Simulation summary

MnCoAl in P4/nmm
functional: DFT (PBEsol)
softest optical mode frequency at q = 0 (negative if unstable): 153.7 1/cm

MgZnO₂ in #187, uniaxially strained by +2.4% along [1-100], zero transverse strain
functional: TASK
calculated electronic band gap: 2.7 eV
experiment: Mg0.5Zn0.5O (alloy): band gap = 4.5 eV (film, metastable solid solution)

Zr2CuAl2 in P4/mbm, on the lattice of Zr2AuAl2
functional: DFT (PBEsol)
DOS near E_F (about ±0.2 eV): 0.477 states/eV per atom

WVGe2Si2 in Amm2
functional: r2SCAN meta-GGA
λ_ep: 0.209
electron mean free path at 300 K: 10.76 nm

In5P4Sb in Imm2
functional: PET-OMAD-S (machine-learned potential)
softest optical mode frequency at q = 0 (negative if unstable): 41.33 1/cm

LaYCuZn in #216
functional: PET-OMat-S (machine-learned potential)
longitudinal sound velocity v_l (polycrystalline): 3.708 km s⁻¹
transverse wave speed c_T in a polycrystalline solid: 1.898 km s⁻¹
elastic Debye temperature θ_D: 220.0 K

hexagonal diamond Si, -2% biaxial strain parallel to (11-20)
functional: SCC-DFTB (tight binding)
remark: without LO-TO splitting
top zone-centre optical mode: 515 1/cm
experiment: unstrained Si (4-layer polytype, P63/mmc): highest zone-centre phonon = 516 cm⁻¹ (powder, Raman at room temperature)

Cu₃As₂O₈ in #2
functional: MACE-MPA-0 (machine-learned potential)
remark: not the ground state
softest optical mode frequency at q = 0 (negative if unstable): 79.05 1/cm

CaCo₂Ge₂ in #139
functional: optB88-vdW
DOS near E_F (about ±0.2 eV): 0.466 states/eV per atom

In₂Al₂PAs₃ in #8, same cell size and shape as Ga₂Al₂PAs₃
functional: r2SCAN meta-GGA
softest optical mode frequency at q = 0 (negative if unstable): 26.45 1/cm
average ε_∞: 8.805
orientationally averaged refractive index in the long-wavelength limit: 2.967

ScHfTaO₆ in #102, under uniaxial strain of +1.5% in the [100] direction
functional: r2SCAN meta-GGA
remark: without LO-TO splitting
top zone-centre optical mode: 831 1/cm

NaYOsH6 in F-43m
functional: r2SCAN meta-GGA
remark: doubtful
harmonic average of the effective mass of holes over crystal directions: 7.225 mₑ

Zr₂N₂Se in #194, pressurized to 8 GPa
functional: DFT-LDA
calculated direct band gap: 1.480 eV

Sc₃HfZr₂Ru₆ in #71
functional: r2SCAN meta-GGA
DOS near E_F (about ±0.4 eV): 0.475 states/eV per atom
maximum zone-centre vibrational frequency of the computational cell: 288.9 1/cm
alloy formation enthalpy from the Fm-3m parent compounds ScZrRu₂ and ScHfRu₂: -0.034 meV atom⁻¹

AgAsCO in #11
functional: DFT-LDA
remark: doubtful
average ε_∞: 6.291
orientationally averaged refractive index in the long-wavelength limit: 2.508

Hf3BN2 in Immm, -2.25% biaxial strain in the (001) plane
functional: r2SCAN meta-GGA
remark: doubtful
total energy per atom referenced to zero strain: 21.81 meV atom⁻¹

Sc₂AuAl₃ in #25
functional: DFT (PBEsol)
longitudinal sound velocity v_l (polycrystalline): 5.719 km s⁻¹
transverse wave speed c_T in a polycrystalline solid: 3.396 km s⁻¹
elastic Debye temperature θ_D: 426.8 K

Y₃RuNi₂ in #123, same cell size and shape as Y₃RuAu₂
functional: DFT (PBEsol)
ρ × λ parallel to the c axis: 10.94 10⁻¹⁶ Ω m²

Ir3Au in R-3m
functional: DFT-LDA
atomic volume: 14 Å^3/atom

Cs₃CuF₆ in #2, pressurized to 4 GPa
functional: DFT (PBEsol)
atomic volume: 18 Å^3/atom

PbSnSeS in #12
functional: MACE-MPA-0 (machine-learned potential)
atomic volume: 28 Å^3/atom

SnGe₃O₈ in #148
functional: rigid-ion Morse (force field)
atomic volume: 9 Å^3/atom

Li₆SbAs in #129, (2,2) superlattice
functional: DFT (PBEsol)
ρ_calc: 3.173 g/cc
nearest-neighbor distance averaged over all atoms: 2.703 Å
cell parameter a: 4.452 Å
c-axis lattice parameter: 12.59 Å
average distance from Sb to its 8 nearest neighbors: 2.783 Å
average distance from As to its 8 nearest neighbors: 2.671 Å

ZnO in #216, under uniaxial strain of -1.2% in the [001] direction
functional: DFT-LDA
atomic volume: 11 Å^3/atom
experiment: unstrained ZnO (P63mc): volume = 11.90 Å³/atom (293 K, diffraction)

NbRuZn₂ in #123
functional: PET-MAD-S 1.6 (machine-learned potential)
softest optical mode frequency at q = 0 (negative if unstable): 117.3 1/cm

Sr₂AlO₃H in #107, +3% biaxial strain parallel to (110)
functional: SevenNet-0 (machine-learned potential)
total energy per atom referenced to zero strain: 13.11 meV atom⁻¹
average in-plane stress (σ_xx + σ_yy)/2 (tensile > 0): 4.945 GPa

MgTa₂O₆ in #12
functional: WC
remark: doubtful: it includes the strain energy of another functional's geometry
formation energy from the elements: -2.8 eV per atom

FeB in #63
functional: PBEsol+DMFT
calculated electronic band gap: 0.0 eV
experiment: FeB (Pnma): band gap = 0 eV (a metal, no gap)

Pd₄AuIn in #12, pressurized to 9 GPa
functional: r2SCAN meta-GGA
DOS near E_F (about ±0.2 eV): 0.389 states/eV per atom

BaMgO₂ in #123
functional: DFT (PBEsol)
remark: doubtful: the cell and its end members may not have kept one structure
alloy formation enthalpy from the Fm-3m parent compounds MgO and BaO: 601.5 meV atom⁻¹

Ga₃BNAs₃ in #38
functional: DFT (PBEsol)
cell parameter a: 3.600 Å
unit cell dimension b: 7.336 Å
c-axis lattice parameter: 10.41 Å
ρ_calc: 5.543 g/cc
nearest-neighbor distance averaged over all atoms: 2.036 Å

Ba₄PO in #10
functional: DFT-LDA
remark: doubtful: it includes the strain energy of another functional's geometry
formation energy from the elements: -1.3 eV per atom